DFT-PBEsol run on tetragonal GdRhP (space group I4_1md, No. 109) finished: density = 8.786 g/cm³, mean distance to the nearest neighbour = 2.541 Å, lattice constant a = 3.943 Å, lattice constant c = 14.15 Å, mean distance from the Gd site to its 12 nearest neighbours = 3.044 Å
r2SCAN+D3(BJ) run on monoclinic TiVSn2S8 (space group P2/m, No. 10) finished: shortest distance from S to its first shell of neighbours = 2.403 Å, longest distance from S to its first shell of neighbours = 2.579 Å
r2SCAN+rVV10 run on orthorhombic Ta3NbW2Ag2 (space group Pmm2, No. 25) finished: computed band gap = 0.00 eV
DFT-PBEsol run on monoclinic CaAgAuGeS4 (space group C2, No. 5) finished: electron effective mass = 0.30 m_e
rev-vdW-DF2 run on monoclinic RuSe4 (space group C2/m, No. 12), -1.5% biaxial strain in the (001) plane finished: volume = 20.8 Å³/atom
MACE-MPA-0 (machine-learned potential) run on tetragonal DyPtSb (space group I-4m2, No. 119), +2% uniaxial strain along [001] finished: volume = 24.1 Å³/atom
DFT-PBEsol run on rhombohedral KNbO3 (space group R3m, No. 160), -4.5% biaxial strain in the (11-20) plane, other dimensions held (remark: doubtful) finished: hole mass (harmonic mean over directions) = 1.370 m_e
HSE12 run on fluorite-type GeO2 finished: computed smallest direct gap = 3.591 eV [observed: GeO2 (rutile, P42/mnm): band gap 4.6 eV (single crystal, spectroscopic ellipsometry)]
r2SCAN-L run on tetragonal PdIn2Br4Cl2 (space group I4/mmm, No. 139), -0.5% uniaxial strain along [001] finished: volume = 28.4 Å³/atom
DFT (LDA) run on monoclinic C5FeS5 (space group C2/c, No. 15), at 2 GPa (remark: doubtful) finished: electron effective mass = 4.02 m_e
MACE-MPA-0 (machine-learned potential) run on monoclinic CaLa2TiP4 (space group P2/m, No. 10) finished: formation energy = -1.23 eV/atom
DFT (LDA) run on tetragonal La3Ni2C6 (space group I4/mmm, No. 139) finished: density of states within about 0.4 eV of the Fermi level = 0.728 states/eV per atom
PET-MAD-S 1.6 (machine-learned potential) run on monoclinic Ag2CdSiS3Te (space group Cm, No. 8), +2.4% biaxial strain in the (001) plane finished: volume = 24.4 Å³/atom
DFT (r2SCAN) run on triclinic Cu2HPSe4 (space group P1, No. 1) finished: lattice constant a = 5.336 Å, lattice constant b = 5.421 Å, lattice constant c = 6.631 Å, density = 4.970 g/cm³, mean distance to the nearest neighbour = 2.080 Å
DFT (r2SCAN) run on C14H10Br2 (space group P21/c), at 0.5 GPa finished: computed smallest direct gap = 3.712 eV
DFT-PBEsol run on RbCoO6Cl (space group P312) finished: volume = 13.3 Å³/atom
DFT (r2SCAN) run on rhombohedral Pb2Hg2SSe3 (space group R3m, No. 160) finished: computed smallest direct gap = 0.582 eV
hybrid DFT (HSE06) run on hexagonal CdO (space group P6_3mc, No. 186), at 4 GPa finished: volume = 16.0 Å³/atom [observed: CdO (Fm-3m) at ambient pressure: volume 12.94 Å³/atom (diffraction)]
HISS run on DyRbSe2 (space group R-3m) finished: largest spin moment on one atom = 4.853 μB
DFT-PBEsol run on trigonal AgLi2AcBi2 (space group P-3m1, No. 164) finished: volume = 24.6 Å³/atom
hybrid DFT (HSE06) run on orthorhombic AlBN2 (space group Pmm2, No. 25), at 2 GPa finished: computed smallest direct gap = 4.302 eV
evGW@r2SCAN run on trigonal MgCdSeTe (space group P3m1, No. 156) finished: computed band gap = 2.53 eV
GW (G0W0@PBE) run on C26H28N4O2 (space group P21/c), at 1 GPa finished: computed band gap = 3.33 eV
MS-PBEl run on rhombohedral BaMnS2O8 (space group R-3, No. 148) finished: magnetic moment = 0.42 μB/atom
SevenNet-0 (machine-learned potential) run on rhombohedral Sr8Ir4CoPd3 (space group R3m, No. 160) finished: volume = 35.2 Å³/atom
DFT-PBEsol run on cubic Ag2HfSO6 (space group Fm-3m, No. 225), at 5 GPa finished: electron effective mass = 0.32 m_e
DFT-PBEsol run on trigonal Co2C (space group P-31m, No. 162) finished: volume = 8.8 Å³/atom [observed: Co2C (Pnnm): volume 9.38 Å³/atom (diffraction)]
DFT-PBEsol run on wurtzite BeO (space group P6_3mc, No. 186), -3.6% uniaxial strain along [1-100], other dimensions held finished: computed smallest direct gap = 7.680 eV [observed: unstrained BeO (P63mc): band gap 10.59 eV (ground-state structure, not zinc-blende)]
TM run on rhombohedral BaGa2B2S7 (space group R32, No. 155) finished: volume = 27.8 Å³/atom
r2SCAN+rVV10 run on Li3MgCr2Pd18 (space group I4mm) (remark: not the ground state) finished: magnetic moment = 0.26 μB/atom
TASK run on tetragonal AgCu2VSe4 (space group P-42m, No. 111) finished: electron effective mass = 2.02 m_e
PET-OMAD-S (machine-learned potential) run on monoclinic Ge4Si7C (space group Pm, No. 6) (remark: without LO-TO splitting) finished: highest zone-center phonon = 685 cm-1